Computed values

compound; space group; case; functional; remark; result; experimental value
MoRh8; P-6m2; -; r2SCAN; -; incompressibility 287 GPa; -
CoIr2S5; C2/c; -; HSE06+D3; the magnetic order is undecided; net magnetic moment μ 0.1 μ_B/atom; -
TcMn6Os; P-6m2; (10-10) surface, no spin; PBEsol; -; specific surface energy 3.3 J/m²; -
tetragonal Sc5Zr2S8; I4/mmm, no. 139; -; r²SCAN+rVV10; -; mean atomic volume 18 Å³/atom; -
BaCaGa4O8; Imm2; -; an optimally tuned hybrid (PBE-based); -; "tuned SR EXX fraction 28.0 %; Wannier spread Ω of the orbital used for tuning 1.10 Å²"; -
orthorhombic Na3FeAs2; Ibam, no. 72; -; r2SCAN; -; net magnetic moment μ 0.0 μ_B/atom; -
cubic TiFeRhSn; F-43m, no. 216; -; r2SCAN; -; net magnetic moment μ 0.0 μ_B/atom; -
Na2LaSe; P4/nmm; -; PBEsol; -; incompressibility 21 GPa; -
K2SiB6As; R-3m; (0001) surface; r2SCAN; -; ionisation energy 2.7 eV; -
orthorhombic GeIrO3; Pmn2_1, no. 31; -; r2SCAN; -; "highest magnetic moment on any atom 0.35 μB; magnetization 0.00 T; absolute spin polarisation at the Fermi level 0.00 %; magnetic energy difference ΔE = E_other − EFM (lowest-energy other order) -16 meV per magnetic atom"; -
NiTcO3; R-3; -; r²SCAN+U; the magnetic order is undecided; "highest magnetic moment on any atom 1.64 μB; magnetization 0.00 T; magnetic energy difference ΔE = E_other − EFM (lowest-energy other order) -175 meV per magnetic atom"; -
Sc2MoO6; P212121; -; r2SCAN; -; mean atomic volume 12 Å³/atom; -
orthorhombic TiVSb; Pnma, no. 62; -; PBEsol+DMFT at 600 K with a fixed double counting, paramagnetic; -; "band gap of the paramagnetic state from DMFT 0.0 eV; DMFT mass renormalization 1.32; coefficient of the T-linear electronic heat capacity per formula unit in DMFT 6.8 mJ/(mol K²); maximum instantaneous local moment along a single axis (DMFT) 1.95 μB; largest long-lived local moment along one axis in paramagnetic DMFT 0.28 μB"; -
CaCoC; P42/mmc; -; r2SCAN; not an altermagnet; "current spin polarization P (maximized over direction) 0.00 %; maximum altermagnetic spin splitting 0.00 eV; mean altermagnetic spin-splitting energy ⟨ΔE⟩ 0.000 eV"; -
orthorhombic YCuAu2(010); Pmmn, no. 59; -; r²SCAN+rVV10; -; work function Φ 3.8 eV; -
rhombohedral Bi2MnTe4; R-3m, no. 166; -; HSE06; -; calculated smallest direct gap 1.19 eV; band gap = 0.17 eV (single crystal, 30 K, infrared interband onset)
tetragonal Bi2O3; P4_2, no. 77; -; DD-RSH-CAM with spin-orbit coupling; -; calculated Eg^dir − Eg (DD-RSH-CAM) 0.45 eV; -
hexagonal Mg3BeFe8O16; P6_3mc, no. 186; -; r2SCAN; -; net magnetic moment μ 0.7 μ_B/atom; -
monoclinic MoCoPd3P5; P2_1/m, no. 11; -; r²SCAN+rVV10; -; "crystallographic density Dx 7.37 g/cm3; signed distance to the hull of all other phases (positive above) 97 meV per atom; crystal binding energy relative to isolated atoms 4.67 eV per atom; D(EF) 0.20 per eV per atom"; -
tetragonal Cu2HfO4; I4_1/a, no. 88; -; r²SCAN+rVV10; -; calculated smallest direct gap 1.21 eV; -
tetragonal La2O2Se(103); I4/mmm, no. 139; -; r²SCAN+rVV10; -; ionisation energy 4.1 eV; -
monoclinic NaAgO2; P2_1/c, no. 14; -; r2SCAN; -; net magnetic moment μ 0.0 μ_B/atom; -
Al3Si4Sb3; P21; -; r²SCAN+rVV10; -; "crystallographic density Dx 3.57 g/cm3; signed distance to the hull of all other phases (positive above) 49 meV per atom; crystal binding energy relative to isolated atoms 3.98 eV per atom"; -
tetragonal ThCo2; P4_2/mmc, no. 131; -; r2SCAN; -; "crystallographic density Dx 10.46 g/cm3; crystal binding energy relative to isolated atoms 5.20 eV per atom; D(EF) 0.639 per eV per atom"; -